Computed values

With DFT (r2SCAN), we obtain for MnI2·2H2O in C2/m a ρ of 3.51 g/cm³, an energy relative to competing phases of -7 meV per atom and a cohesive energy (E_coh) of 3.28 eV/atom.
With DFT (r2SCAN), we obtain for zircon-type SmCrO4 a volume of 13.8 Å³/atom. Measurements on it find a volume of 13.88 Å³/atom (diffraction).
With DFT (r2SCAN), we obtain for monoclinic Li3CaGa2 in #12 an electrical resistivity of a square nanowire 8 nm wide at 300 K (r2SCAN, with any SOC correction) of 31.8 μΩ cm, an electron Drude lifetime τD at T = 300 K from r2SCAN, with spin–orbit correction if any of 9.5 fs, a ρph(77 K) from Ziman's formula (r2SCAN, with any SOC correction) of 7.35 μΩ cm, a r2SCAN plasma energy including any spin-orbit correction of 3.62 eV, a r2SCAN phonon-limited temperature coefficient of resistivity α at 300 K with any correction for spin-orbit coupling of 0.358 % per K and a resistivity anisotropy ρ_max/ρ_min (r2SCAN, with any spin-orbit correction) of 3.45.
Calculations on chalcopyrite ZnGeP2 in #122 with DFT (r2SCAN) yield a calculated Kane energy EP of the lowest direct interband transition of 0.00 eV.